Within r2SCAN+rVV10, tetragonal Co1 Si1 Y1 [#129] is found to have a volume per atom of 17.3 Å³/atom.

Within DFT (PBEsol), tetragonal Al1 Mg2 Na1 S4 [#121] is found to have a volume per atom of 22.4 Å³/atom.

Within r2SCAN meta-GGA, monoclinic Ag2 Al3 [#12] is found to have a volume per atom of 16.3 Å³/atom.

cubic Mo1 O2 [#225] was studied in r2SCAN+D3(BJ)-ATM, where its volume per atom equals 9.9 Å³/atom. As measured, Mo1 O2 (P21/c) has a volume of 10.83 Å³/atom (diffraction).

orthorhombic C1 Si1 Zr2 [#31] was studied in PET-OMat-S (machine-learned potential) (remark: doubtful: it relaxed to a cell whose proportions differ from the given one's by over 8%), where its volume per atom equals 16.7 Å³/atom.

tetragonal Ag1 Cu1 In2 S4 [#121] was studied in HSE06 hybrid DFT, where its volume per atom equals 23.0 Å³/atom.

monoclinic Fe2 Mn6 Pd1 [#12] was studied in PET-OMat-S (machine-learned potential) (remark: not the ground state), where its volume per atom equals 11.9 Å³/atom.

triclinic Ca1 Mg3 N6 Nb2 [#1] was studied in MS1, where its volume per atom equals 13.2 Å³/atom.

Within MACE-MPA-0 (machine-learned potential), cubic Fe1 La1 O6 Sr2 [#225] (remark: not the ground state) is found to have a volume per atom of 14.5 Å³/atom.

Within DFT (PBEsol), monoclinic Cd1 Pb4 S1 Se2 Te2 [#8] is found to have a volume per atom of 28.4 Å³/atom.

monoclinic Bi2 Pd2 Se1 Te1 [#4] was studied in r2SCAN meta-GGA, where its volume per atom equals 24.2 Å³/atom.

orthorhombic Al1 Pt1 Y1 [#62] was studied in MACE-MPA-0 (machine-learned potential), where its volume per atom equals 19.9 Å³/atom.

Within PET-MAD-S 1.6 (machine-learned potential), orthorhombic H4 Ra4 S1 Te1 [#65] is found to have a volume per atom of 28.2 Å³/atom.

rhombohedral Ag1 Co4 Mn1 Se6 Te2 [#160] was studied in r2SCAN meta-GGA, where its volume per atom equals 19.9 Å³/atom.

Within DFT (PBEsol), tetragonal Co4 Cu1 Ni3 P4 [#121] is found to have a volume per atom of 10.7 Å³/atom.

Within r2SCAN meta-GGA, monoclinic La3 Lu1 S1 Se1 Te2 [#6] is found to have a volume per atom of 28.9 Å³/atom.

Within DFT (PBEsol), rhombohedral Cd3 S1 Te3 Zn1 [#160] is found to have a volume per atom of 30.1 Å³/atom.

tetragonal Pd6 Pt1 V1 [#123] was studied in SevenNet-l3i5 (machine-learned potential), where its volume per atom equals 15.1 Å³/atom.

orthorhombic Ca2 Ga2 O5 [#46] was studied in r2SCAN meta-GGA, where its volume per atom equals 12.2 Å³/atom.

Within HSE06 hybrid DFT, HgAlGa3Sb4Te [Pm] is found to have a volume per atom of 30.1 Å³/atom.

Within DFT (PBEsol), tetragonal Ba9 Ga4 [#87] is found to have a volume per atom of 38.5 Å³/atom.

Within PET-OMAD-S (machine-learned potential), trigonal Bi1 O8 Si1 Sr1 V1 [#143] is found to have a volume per atom of 13.2 Å³/atom.

hexagonal Ca1 Ge2 Rh3 [#191] was studied in HSEsol, where its volume per atom equals 16.6 Å³/atom.

Within HSE06 hybrid DFT, Ta2MoWSi2C6 [Cm] is found to have a volume per atom of 12.3 Å³/atom.